Simulation summary

Crystal & Symmetry & Theory & Result & expt. \\
\hline
NaSr3SiS3 & P-42m, no. 111 & hybrid DFT (HSE06) & calculated least direct gap 1.12 eV; calculated band gap with spin-orbit coupling 0.72 eV & - \\
Ge3Te2O12 & P21/c & hybrid DFT (HSE06) & calculated least direct gap 4.09 eV; calculated band gap with spin-orbit coupling 4.06 eV; density 4.78 g/cm³; energy above competing phases 23 meV/atom & - \\
Tl9GaTi3O12 & Pm, no. 6 & hybrid DFT (HSE06) & calculated least direct gap 2.43 eV; calculated band gap with spin-orbit coupling 2.25 eV & - \\
CrVO4-type gallium orthophosphate & - & hybrid DFT (HSE06) & calculated least direct gap 5.58 eV & GaPO4 (P3121): band gap = 7.1 eV \\